First-principles data

Calculations on monoclinic Mg6STe3Se2 (C2/m) with DFT-HSE06 yield a mean distance from Se to its 6 nearest neighbours of 2.793 Å and a mean distance from Te to its 6 nearest neighbours of 2.916 Å.
With DFT-HSE06, we obtain for the (110) surface of HfTi4N5 (I4/mmm) (6.4 Å film) a work function of 2.5 eV.
Calculations on the (100) surface of Cs2SnBr4I2 (I4/mmm) (4.0 Å film) with DFT-HSE06 yield a calculated band gap of 2.6 eV. Measurements on Cs2SnBr4I2 (alloy, Fm-3m) find an optical gap of 1.63 eV (film, UV-vis-NIR absorption edge).
With DFT-HSE06, we obtain for orthorhombic Ti3Ru (Immm) (remark: doubtful: it includes the strain energy of another functional's geometry) a formation energy of -0.5 eV per atom.
Calculations on the (11-20) surface of PbSnO3 (R-3) (10.9 Å film) with DFT-PBEsol yield a calculated smallest direct gap of 2.593 eV. Experimentally, bulk PbSnO3 (Fd-3m) has a band gap of 2.8 eV (powder, UV-vis diffuse reflectance).
With TM, we obtain for a neutral In-on-Pd antisite in tetragonal Zr2PtPdCu2In2 (P-4m2) (relative to the pure elements, supercell of 32 atoms) (remark: doubtful: it includes the strain energy of another functional's geometry) a formation energy of 1.8 eV.
With DFT-HSE06, we obtain for monoclinic Be2ZnSe3 (Cc) a calculated widest gap near the Fermi level of 3.562 eV and a calculated gap between filled and empty levels of 3.562 eV.
With r2SCAN+D3(BJ), we obtain for Si substituting for B in monoclinic GaAlBN3 (P21) (1/6 substitution) (remark: doubtful: it includes the strain energy of another functional's geometry) a substitution energy of 2.3 eV.
With DFT-r2SCAN, we obtain for C substituting for N (site 7 of 8) in tetragonal Ti5Cr3N8 (P4mm) (dopant: C, 6.25%) a density of states within about 0.4 eV of the Fermi level of 0.368 states/eV per atom, a spin polarisation near the Fermi level of 2.15 %, a net spin moment of the cell of 15.22 μB and a largest spin moment on one atom of 2.474 μB.
With PET-MAD-S 1.6 (machine-learned potential), we obtain for triclinic K4As3PH4 (P1) a bulk modulus of 11 GPa.
With HSE12, we obtain for a neutral Te vacancy (site 3 of 3) in BeHg6Te7 (R3) (28-atom cell) a calculated widest gap near the Fermi level of 1.492 eV and a calculated gap between filled and empty levels of 1.492 eV.
Calculations on the monoclinic Sc6O5(010) surface (C2/m) (film 14.1 angstroms in thickness) with DFT-r2SCAN yield a density of states within about 0.2 eV of the Fermi level of 0.567 states/eV per atom.
With DFT-r2SCAN, we obtain for a slab cut parallel to the (110) plane of HfAgCuIn (roughly 14 Å in thickness, outermost Ag sites occupied by Pd) a density of states within about 0.2 eV of the Fermi level of 0.391 states/eV per atom.
With DFT (LDA), we obtain for Cd substituting for Al in chalcopyrite silver aluminum ditelluride (1/8 substitution) a substitution energy of 1.0 eV.
With DFT-r2SCAN, we obtain for the tetragonal Ti2PdNi2(100) surface (P4/mbm) (film 6.7 angstroms in thickness) a calculated band gap of 0.0 eV.
With DFT-HSE06, we obtain for a neutral Ga vacancy (next to 4 Au and 6 Cu) in Au3Cu7Ga4 (P-1) (28-atom cell, from the pure elements) (remark: doubtful: it includes the strain energy of another functional's geometry) a formation energy of 1.0 eV.
With rVV10, we obtain for WMo4S10 (Cm) (remark: doubtful) an electron effective mass of 0.70 electron masses.
With vdW-DF3-opt2, we obtain for a slab cut parallel to the (11-20) plane of ordered Ba0.5Sr0.5CuSi (roughly 8 Å in thickness, outermost Ba sites occupied by La) a density of states within about 0.2 eV of the Fermi level of 0.774 states/eV per atom.
Calculations on a neutral Hf vacancy (site 3 of 3) in monoclinic Hf6VC7 (C2/m) (42-atom simulation cell) with PBEsol+DMFT yield a largest lasting moment of a d shell in the paramagnet of 0.095 μB and a largest instantaneous moment of a d shell of 1.702 μB.
Calculations on the tetragonal ordered Mg0.2Hg0.4Zn0.4Se(100) surface (I-4m2) (film 4.2 angstroms in thickness) with DFT-r2SCAN yield an electron affinity of 3.8 eV.
Calculations on tetragonal V2MoSi (P42/mmc) with DFT-PBEsol yield a formation energy of -0.5 eV per atom.
With DFT-r2SCAN, we obtain for a neutral Te vacancy (site 2 of 2) in rhombohedral Y8GaSb3Te4 (R-3m) (relative to the pure elements, supercell of 32 atoms) a formation energy of 4.3 eV.
With DFT-r2SCAN, we obtain for the hexagonal CaVB4(11-20) surface (P6/mmm) (film 7.6 angstroms in thickness) a surface energy of 2.1 J/m².
Calculations on monoclinic ordered Rb0.2Na0.8I (C2/m) with PET-OMAD-S (machine-learned potential) yield a bulk modulus of 14 GPa.